crystal; space group; case; measured; method; computed band gap [eV]
wurtz-stannite copper zinc silicon sulfide; -; 5 GPa; Cu2ZnSiS4 (wurtz-stannite, Pmn21) at ambient pressure: band gap 2.99 eV (indirect, E perpendicular to c, extrapolated to 0 K); mTASK; 2.87
CoRu4Mo; R3; under biaxial strain of +1.6% in the (0001) plane; -; HSE06; 0.00
Ga2AlN3; I-4m2; at 2.5 GPa; Ga2AlN3 (alloy, P63mc): band gap 4.09 eV (film, photoluminescence peak); GW (G0W0 from r²SCAN); 4.15
Ta2W3CN4; P3m1; -; -; HSE06; 0.00
Ni2LaAs2; P-3m1; -; -; HSE06; 0.00
AlZn2Mo; P4/mmm; under +1.5% shear between [100] and [001]; -; HISS; 0.00
Zr3S4Se2; P3m1; -; -; evGW0@PBEsol; 1.48
KLuSe2; P-3m1; -; -; PBEsol; 1.84